Computed values

Task: estimate the r2SCAN+rVV10 result for monoclinic InSiPS2 [#9].
Answer: energy of formation -0.5 eV per atom

Task: estimate the r²SCAN result for Be2(BO3)F [R32].
Answer: volume 10 Å³ per atom
Experiment gives Be2(BO3)F (C2/c) a volume of 10.13 Å³/atom (diffraction).